Compound; Symmetry; System; Method; Result; expt.
InPCl8; I-4; gap: G0W0; derived from HSE06, and from the Bethe-Salpeter equation (on r²SCAN's bands, from G0W0's gap), with any spin-orbit correction; spin-orbit-corrected transition energy of the lowest dipole-allowed exciton 5.64 eV; -
KTlGa2Te3; Cmcm; temperature: 300; Boltzmann equation in PET-MAD, on a structure that the potential relaxed and DFT didn't; "average lattice thermal conductivity at 300 K from the Boltzmann transport equation with a machine-learned potential 0.51 W m-1 K-1; κ_ph at 300 K along the most thermally conductive direction, from the BTE using a machine learning potential (MLP) 0.53 W m-1 K-1; lowest directional lattice thermal conductivity at 300 K from the Boltzmann transport equation with a machine-learning interatomic potential 0.47 W m-1 K-1; max/min LTC anisotropy at 300 K (MLIP-BTE) 1.14; average isotopically pure lattice thermal conductivity at 300 K (BTE, machine-learning potential) 0.51 W m-1 K-1; avg. phonon linewidth/frequency (300 K, BTE, ML potential) 3.70 %"; -
NaYCd2Te4; P-3m1; -; r²SCAN+rVV10; "shear modulus μ 14 GPa; Young's modulus (Y) 36 GPa"; -
Li4Pd3Pt; P-6m2; spin-orbit: if heavy; Ziman's formula (on r²SCAN's electron-phonon coupling, with PBEsol's spin-orbit correction); d ln ρ_e-ph/dT at T = 300 K (r2SCAN, SOC-corrected where applicable) 0.367 % per K; -
half-Heusler HfCoBi; F-43m; -; r²SCAN with the gap of HSE06, with independent particles; "thin-film extinction coefficient (k) at λ = 365 nm 2.85; film refractive index at 365 nm 4.30"; -
Sc2O3; Pna21; -; r2SCAN; "shear modulus μ 51 GPa; Young's modulus (Y) 138 GPa"; Sc2O3 (Ia-3): shear modulus = 90.5 GPa (on a polycrystal), Young's modulus = 229 GPa (powder, sonic resonance)
Sc2H2S; P63/mmc; -; r2SCAN; electrical resistivity at 300 K 27.5 μΩ·cm; -
LiCd5As3Se; Ibca; -; r²SCAN+rVV10; magnetic moment 0.00 μB/atom; -
Cs2Cd3Te4; Ibam; -; r²SCAN+rVV10, without spin-orbit coupling; conduction-band effective mass 0.22 m0; -
Sn8Si4TeSe5S10; P1; -; G₀W₀@r²SCAN (with r²SCAN's spin-orbit coupling added); "minimum vertical band gap from one-shot GW with spin-orbit coupling 2.39 eV; calculated offset of the smallest direct gap above the band gap in G0W0 with SOC 0.02 eV"; -
Mg2Si5N8; Cc; -; r2SCAN; "volumetric mass density 2.97 g cm⁻³; energy above the lowest-energy combination of other phases 56 meV per atom; cohesive energy 5.61 eV/atom"; -
Ge3SiO8; Cmmm; -; HSEsol; "calculated smallest direct gap 4.74 eV; calculated fundamental gap including spin–orbit effects 4.74 eV; volumetric mass density 5.95 g cm⁻³; energy above the lowest-energy combination of other phases 36 meV per atom"; -